Simulation summary

Task: estimate the hybrid DFT (HSE06) result for Al1 Ba1 O5 Ta1 in Cmce, orthorhombic.
Answer: theoretical band gap 5.11 eV

Q: What does DFT (r2SCAN) give for Ag1 Hf1 Pd2 in I4/mmm, tetragonal?
A: The theoretical band gap is 0.00 eV.

Task: estimate the DFT (r2SCAN) result for C5 Cr1 Ta5 W1 in Cm, monoclinic.
Answer: theoretical band gap 0.00 eV

Q: What does hybrid DFT (HSE06) give for ordered In0.5Ga0.5N in P-4m2, tetragonal?
A: The theoretical band gap is 1.17 eV.
When In0.5Ga0.5N (alloy, wurtzite, P63mc) is measured, the band gap is 1.75 eV (film, 295 K, optical absorption).